- Ba2ZnHgO4 (P2/m): GGA-PBEsol (remark: doubtful) directionally averaged hole effective mass (harmonic mean) 1.270 m_e
- Ba2Ag2Te2Se (C2/m): HSE calculated band-gap energy 2.0 eV
- V2Cr2Al5 (Immm), biaxially strained by +2% in the (001) plane: GGA-PBEsol volume 14 Å^3/atom
- LuAgOSe (P4/nmm): DSH calculated band-gap energy 2.2 eV
- 87R-SiC, [1-100] axis strained uniaxially by +0.75%: GGA-PBEsol E_strained − E_unstrained 0.835 meV atom⁻¹, uniaxial tensile stress (negative in compression) 3.448 GPa
- Zr5Tl (Amm2): r2SCAN-L (remark: doubtful: it includes the strain energy of another functional's geometry) heat of formation 0.0 eV atom⁻¹
- KPdAu3C6N6 (P312): r²SCAN (remark: doubtful: a missing or small moment may come from starting with too little spin, or none) heat of formation 0.3 eV atom⁻¹
- Ca2SrAl2As4 (C2/m): LDA (remark: doubtful: it includes the strain energy of another functional's geometry) heat of formation -0.9 eV atom⁻¹
- AuVS2 (R-3m): GGA-PBEsol volume 16 Å^3/atom [observed: AuVS2 (P63/mmc): volume = 16.49 Å³/atom (diffraction)]
- Ga2BPAs2 (Imm2), biaxially strained by +1% in the (001) plane: SOGGA11-X calculated lowest direct bandgap 3.169 eV
- Mo7Co (Im-3m): GGA-PBEsol DOS within ~0.2 eV of EF 0.970 states/eV per atom, spin polarisation near the Fermi level -2.27 %, maximum local spin moment 1.295 μ_B
- ErAsO4 (I41/a): HSE directionally averaged hole effective mass (harmonic mean) 1.817 m_e, maximum local spin moment 2.978 μ_B
- YO2 (C2/m): MS-PBEl onset of the high-absorption region (α ≥ 10/μm) 4.699 eV, reflectivity at 589 nm 11.67 %, n at 589 nm 2.038, extinction coefficient at 589 nm 0.000, n at 193 nm 2.430, extinction coefficient at 193 nm 0.438
- Hg2MgO3 (Cmc21): HSE calculated lowest direct bandgap 0.868 eV
- rock-salt ZrN (Fm-3m): CHGNet 0.3.0 (machine-learned potential) K0 220 GPa [observed: bulk modulus = 248 GPa]
- WTaMoRu5 (Cm): GGA-PBEsol cell parameter a 8.832 angstrom, cell parameter along the b axis 5.557 angstrom, c-axis length 6.444 angstrom, ρ 13.92 g/cm3, mean distance to the closest neighbouring atom 2.601 angstrom, conventional unit cell angle β 133.2 °